Computed values

Formula, Symmetry, System, Method, Remark, Result, expt.
Ba4Sr12LaAsS16, P-1, -, r2SCAN+rVV10, -, crystal density 3.96 g/cm^3; decomposition energy ΔEd (compound minus competing phases) 25 meV/atom; E_coh 5.03 eV/atom, -
3R-RhCuO2, -, -, r2SCAN, -, modulus of elasticity in shear 49 GPa; Young's modulus of elasticity 134 GPa, -
tetragonal Nd10SiO40As9, I-4, -, r2SCAN, 4f moments left out; the magnetic order is undecided, largest atomic magnetic moment 0.17 Bohr magnetons; magnetization 0.02 T; energy of the lowest non-ferromagnetic order relative to the ferromagnetic state 0.0 meV per magnetic atom, -
tetragonal ZnTeO4, P4/m, -, r2SCAN, -, magnetic moment 0.00 Bohr magnetons per atom, -
trigonal Rh6Na11RbF36(0001) surface, P3, another termination, r2SCAN, may be polar, surface energy γ 0.20 J/m^2, -
monoclinic InSiO3, C2/c, -, r2SCAN, -, formation energy per atom -2.32 eV/atom, -
monoclinic Al2Zn2LiAsS4, C2, sulfur-site phosphorus (P_S), "the study of a defect (r2SCAN, along one configuration coordinate)", -, RT width of the acceptor PL band 0.40 eV; defect Huang-Rhys factor S 13.1, -
orthorhombic Ta3LaO9, Pnma, -, "derived from HSE06, and from the study of self-trapping (r2SCAN, with the carrier's self-interaction removed), with any spin-orbit correction", -, "computed energy gap, corrected for any spin-orbit coupling, minus the depth of the self-trapped hole (STH) state measured from the VBM 2.76 eV", -
tetragonal Ti2SrBaO6, P4/mmm, -, r2SCAN, -, mean atomic volume 12.3 A^3/atom, -
RaCd18Zn17Se36, P-4m2, -, HSEsol, -, formation energy per atom -0.80 eV/atom, -
Cu8As15TeO48, C2, -, r2SCAN, the magnetic order is undecided, largest atomic magnetic moment 0.68 Bohr magnetons; magnetization 0.11 T; magnitude of the spin polarisation P at the Fermi energy 100 %; energy of the lowest non-ferromagnetic order relative to the ferromagnetic state 4 meV per magnetic atom, -
tetragonal Al6Y2Ca, I41/amd, -, r2SCAN, -, incompressibility 77 GPa, -
MgThO3, Pnma, -, r2SCAN, -, incompressibility 150 GPa, -
trigonal In2Hg3Ag6, P-3, -, r2SCAN, -, formation energy per atom 0.00 eV/atom, -
monoclinic Ca15EuO32, Cm, -, r2SCAN, -, formation energy per atom -2.08 eV/atom, -
tetragonal TlNa7Cl8, P4/mmm, -, HSE06, -, computed band gap 3.24 eV, -
triclinic Ga7Te8Cl5, P1, -, r2SCAN+rVV10, -, crystal density 4.17 g/cm^3; decomposition energy ΔEd (compound minus competing phases) 83 meV/atom; E_coh 3.06 eV/atom, -
trigonal Ga4Pt5Y2, P-3m1, -, MS2, -, crystal density 11.90 g/cm^3; DOS at the Fermi level 0.44 per eV per atom, -
B2 CoTi, -, -, r2SCAN, -, modulus of elasticity in shear 90 GPa; Young's modulus of elasticity 227 GPa, "shear modulus 54 GPa, Young's modulus 143 GPa"
tetragonal Pt6LaSrP2, P4mm, -, r2SCAN, -, modulus of elasticity in shear 51 GPa; Young's modulus of elasticity 136 GPa, -
CuCd3InS5, P1, -, HSE06, -, computed band gap 1.43 eV, -
orthorhombic Tl2SiO5, Pnnm, -, r2SCAN, -, mean atomic volume 15.6 A^3/atom, -
trigonal AlMg3CuTe5, P3m1, -, r2SCAN+rVV10, -, crystal density 5.01 g/cm^3; decomposition energy ΔEd (compound minus competing phases) 79 meV/atom; E_coh 3.28 eV/atom, -
monoclinic Pt8PTe7, Cm, -, r2SCAN, -, incompressibility 48 GPa, -